First-principles data

| Compound | Space group | Case | Theory | Remark | Result | experiment |
|---|---|---|---|---|---|---|
| SnS2 | Pna21, #33 | - | LDA | - | theoretical energy band gap 1.49 eV | SnS2 (P-3m1): band gap 2.31 eV |
| InMoO4F | C2/m | +3% uniaxial strain along [001] | r2SCAN | doubtful: two programs disagree under PBEsol | c 8.592 Å | - |
| PbSnSSe | R3m, #160 | at 3 GPa | PBEsol | - | average volume per atom 24.8 Å^3/atom | - |
| Sc3ZrSn2 | P-4m2, #115 | - | PET-OMAD-S (machine-learned potential) | - | average volume per atom 22.9 Å^3/atom | - |
| LaLuO3 | Pnma | +2% uniaxial strain along [100] | HSE06 | - | theoretical energy band gap 6.25 eV | LaLuO3 (Pnma): optical gap 5.6 eV (at an unstated temperature, on a single crystal) |
| Au3PS4 | P-43m, #215 | - | HSE06 | without LO-TO splitting | highest optical phonon frequency at Γ 462 cm⁻¹ | - |
| TiMo3N4 | P-3m1, #164 | - | r2SCAN+SOC | doubtful: the average over energy may be far from the value at the Fermi level itself, and can even change the other way | near-Fermi-level density of states (DOS, window half-width ≈ 0.2 eV) 0.414 states/eV per atom | - |
| SrLuAuS3 | Cmcm | - | PBEsol | - | theoretical direct gap E_g,dir 1.525 eV | - |
| BaMgO2 | P3121, #152 | - | PBEsol | - | static relative permittivity 13.1 | - |
| CdZn2Se2Te | P3m1, #156 | - | r2SCAN | - | theoretical direct gap E_g,dir 0.299 eV | - |
| Ca3Al2As4 | C2/c, #15 | - | PET-MAD-S 1.6 (machine-learned potential) | - | average volume per atom 24.2 Å^3/atom | - |
| Li3NbS3Te | R3m, #160 | +2% biaxial strain in the (0001) plane, other dimensions held | PBEsol | - | lowest optical phonon frequency at Γ (imaginary shown as negative) 55.91 cm⁻¹; average high-frequency dielectric constant 3.499; static refractive index n(0) averaged over directions 1.871; refractive index difference n_e − n_o 0.094 | - |
| WNi4 | I4/m | -2.4% uniaxial strain along [110] | PBEsol | without LO-TO splitting | highest optical phonon frequency at Γ 282 cm⁻¹ | - |
| SrLa2SnO6 | R-3 | -3% uniaxial strain along [11-20] | PBEsol | - | lowest optical phonon frequency at Γ (imaginary shown as negative) 105.1 cm⁻¹; average high-frequency dielectric constant 4.378; static refractive index n(0) averaged over directions 2.092 | - |
| Y2AgGe | Amm2, #38 | - | PBEsol | - | near-Fermi-level density of states (DOS, window half-width ≈ 0.2 eV) 0.753 states/eV per atom; mean magnitude of the group velocity on the Fermi surface 2.667 10⁵ m/s; G_H 40.98 GPa; Young's modulus (Voigt–Reuss–Hill average) 104.6 GPa; free-carrier plasma energy averaged over all directions 2.518 eV; direction-averaged ρλ 26.59 10⁻¹⁶ Ω m² | - |
| LiGaSi2O6 | C222, #21 | - | r2SCAN | - | electron band mass 0.54 m_e | - |